Compound  Symmetry  System  Method  Result  measured
tribarium tungstate (Ba3WO6)  No. 225  -  r²SCAN  lattice constant a 8.860 Å; density 6.608 g/cm³; mean distance to the nearest neighbour 2.228 Å  -
In2CTe  No. 160  +2% biaxial strain in the (0001) plane  PBEsol  lattice constant a 4.026 Å; lattice constant c 21.48 Å; density 6.101 g/cm³; mean distance to the nearest neighbour 2.377 Å; shortest distance from In to its first shell of neighbours 2.173 Å; longest distance from In to its first shell of neighbours 2.347 Å  -
MgAuZn2  Fm-3m  -  PBEsol  lattice constant a 6.282 Å; density 9.431 g/cm³; mean distance to the nearest neighbour 2.720 Å  -
TiO2-II  Pbcn  -1% uniaxial strain along [001]  LDA  lattice constant a 4.525 Å; lattice constant b 5.457 Å; lattice constant c 4.805 Å; density 4.471 g/cm³; mean distance to the nearest neighbour 1.860 Å; shortest distance from O to its first shell of neighbours 1.860 Å  TiO2 (Pbcn): a = 4.531, b = 5.501, c = 4.906 Å (powder, on the paper's own axes); unstrained TiO2 (α-PbO2 type, Pbcn): density 4350 kg/m³ (theoretical density from unit cell)
Ag5NI2  No. 166  -  PBEsol  lattice constant a 4.157 Å; lattice constant c 34.47 Å; density 7.793 g/cm³; mean distance to the nearest neighbour 2.560 Å  -
ordered Hf0.25Zr0.25Ti0.5O2  No. 25  -  PBEsol  lattice constant a 3.456 Å; lattice constant b 3.496 Å; lattice constant c 10.27 Å; density 6.602 g/cm³; mean distance to the nearest neighbour 1.979 Å; shortest distance from Hf to its first shell of neighbours 2.011 Å  -
PbGe2C  R3m  -  PBEsol  lattice constant a 3.868 Å; lattice constant c 19.11 Å; density 7.332 g/cm³; mean distance to the nearest neighbour 2.179 Å; shortest distance from C to its first shell of neighbours 1.971 Å; longest distance from C to its first shell of neighbours 1.971 Å  -
RuSbS  No. 14  -  PBEsol  lattice constant a 6.177 Å; lattice constant b 6.108 Å; lattice constant c 6.185 Å; density 7.815 g/cm³; mean distance to the nearest neighbour 2.402 Å; β of the conventional cell 111.8 °  density 7.76 g/cm³ (arsenopyrite type, 298 K, X-ray density)
ordered Hf0.5Ti0.5Se2  -  2D sheet  PBEsol  lattice constant a 3.597 Å; lattice constant b 6.230 Å; mean distance to the nearest neighbour 2.574 Å; height between the outermost atoms 3.172 Å  -
TiGeSi2O8  No. 71  +2% biaxial strain in the (100) plane  r²SCAN  lattice constant a 5.529 Å; lattice constant b 6.244 Å; lattice constant c 6.322 Å; density 4.636 g/cm³; mean distance to the nearest neighbour 1.824 Å; shortest distance from O to its first shell of neighbours 1.787 Å  -
α-WB  I41/amd  -1% biaxial strain in the (001) plane  LDA  lattice constant a 3.070 Å; lattice constant c 16.92 Å; density 16.21 g/cm³; mean distance to the nearest neighbour 2.067 Å; shortest distance from B to its first shell of neighbours 1.855 Å; longest distance from B to its first shell of neighbours 1.855 Å  unstrained WB (B_g (MoB type), I41/amd): a = 3.097, c = 16.957 Å; unstrained WB (α, tetragonal, I41/amd): density 16 g/cm³ (theoretical density)
4H-SiC  P63mc  +3.6% biaxial strain in the (0001) plane  PBE  lattice constant a 3.204 Å; lattice constant c 10.06 Å; density 2.977 g/cm³; mean distance to the nearest neighbour 1.906 Å; shortest distance from C to its first shell of neighbours 1.903 Å; longest distance from C to its first shell of neighbours 1.949 Å  unstrained SiC (4H, P63mc): a = 3.08 Å (may contain about 1 at% Al, X-ray diffraction), density 3.2 g/cm³
MoFePbO5  No. 2  -  PBE+U  lattice constant a 5.967 Å; lattice constant b 7.093 Å; lattice constant c 8.173 Å  -
ordered In0.75Ga0.25P0.25As0.75  No. 25  -3% biaxial strain in the (001) plane  PBEsol  lattice constant a 4.062 Å; lattice constant b 8.147 Å; lattice constant c 6.121 Å; density 5.493 g/cm³; mean distance to the nearest neighbour 2.481 Å; shortest distance from In to its first shell of neighbours 2.519 Å  -
Cd2AsCl  No. 160  -  PBE+D3(BJ)  lattice constant a 4.454 Å; lattice constant c 20.40 Å; density 4.764 g/cm³; mean distance to the nearest neighbour 2.615 Å  -
ordered Hf0.25Ti0.75Si0.75Ge0.25  No. 6  -1.6% biaxial strain in the (010) plane  PBEsol  lattice constant a 4.986 Å; lattice constant b 3.729 Å; lattice constant c 6.506 Å; density 6.575 g/cm³; mean distance to the nearest neighbour 2.507 Å; shortest distance from Hf to its first shell of neighbours 2.577 Å  -
Pb4Sb2S5Te2  R-3m  -0.8% uniaxial strain along [1-100]  r²SCAN+rVV10  lattice constant a 4.163 Å; lattice constant c 71.48 Å; density 6.876 g/cm³; mean distance to the nearest neighbour 2.951 Å; shortest distance from Sb to its first shell of neighbours 2.927 Å; longest distance from Sb to its first shell of neighbours 2.970 Å  -
SnCdO2  No. 99  -  PBE+D3(BJ)  lattice constant a 3.968 Å; density 6.416 g/cm³; mean distance to the nearest neighbour 2.221 Å  -
Sn3SrBa2O9  No. 123  +3% biaxial strain in the (001) plane  PBEsol  lattice constant a 4.228 Å; lattice constant c 12.12 Å; density 6.610 g/cm³; mean distance to the nearest neighbour 2.236 Å; shortest distance from Ba to its first shell of neighbours 2.940 Å; longest distance from Ba to its first shell of neighbours 2.989 Å  -
ordered BaTi0.5Zr0.5O3  No. 123  at 6 GPa  PBEsol  lattice constant a 4.052 Å; lattice constant c 8.043 Å; density 6.410 g/cm³; mean distance to the nearest neighbour 2.151 Å; shortest distance from Zr to its first shell of neighbours 2.026 Å; longest distance from Zr to its first shell of neighbours 2.097 Å  -
SnIn2ZnO6  No. 187  -  PBE  lattice constant a 3.552 Å; lattice constant c 12.09 Å; density 6.404 g/cm³; mean distance to the nearest neighbour 2.067 Å  -
AlBN2  P-4m2  +2% biaxial strain in the (110) plane  PBEsol  lattice constant a 2.797 Å; lattice constant c 4.208 Å; density 3.322 g/cm³; mean distance to the nearest neighbour 1.704 Å; shortest distance from B to its first shell of neighbours 1.653 Å; longest distance from B to its first shell of neighbours 1.653 Å  -
Ta3CN2  No. 38  -  r²SCAN  lattice constant a 5.859 Å; lattice constant b 9.057 Å; lattice constant c 5.281 Å; density 13.82 g/cm³; mean distance to the nearest neighbour 2.089 Å  -
MgSn5O6  Cm  +2.4% uniaxial strain along [010]  PBE  lattice constant a 11.36 Å; lattice constant b 5.612 Å; lattice constant c 7.387 Å; density 5.171 g/cm³; mean distance to the nearest neighbour 2.152 Å; shortest distance from Sn to its first shell of neighbours 2.242 Å  -